Simulation summary

## Ga2SiS in I-42d
mBJ results
remark: doubtful
direction-averaged hole mass m$_h$ (harmonic mean): 0.615 m₀

## YPSe$_4$ in P$\bar{1}$
DFT-LDA results
remark: without LO-TO splitting
highest-frequency Γ mode without LO–TO splitting: 463 cm-1

## ZnSiAsP in I212121
WC results
ΔE$_{mix}$ vs. I$\bar{4}$2d ZnSiP$_2$ and I$\bar{4}$2d ZnSiAs$_2$: 7.803 meV per atom

## Ba$_2$CaSnSe$_3$S in Pm
WC results
computed bandgap: 1.50 eV

## CsNiH in Cmcm, on the lattice of FrNiH
r2SCAN meta-GGA results
remark: without LO-TO splitting
highest-frequency Γ mode without LO–TO splitting: 1477 cm-1

## MgTe in Fm$\bar{3}$m, +0.5% biaxial strain in the (001) plane
DFT-LDA results
strain energy: 0.350 meV per atom
mean in-plane stress σ$_∥$ (positive = tensile): 0.583 GPa

## bulk Janus 3R-MoSSe, at 6 GPa
HSE06+D3(BJ) results
computed bandgap: 0.80 eV
expt.: MoSSe (P3m1): optical gap 1.78 eV (film, 1 layer, 0 K, photoluminescence of the neutral exciton)

## Ta$_5$W in P$\bar{3}$m1
HSE06 hybrid DFT results
enthalpy of formation: -0.04 eV per atom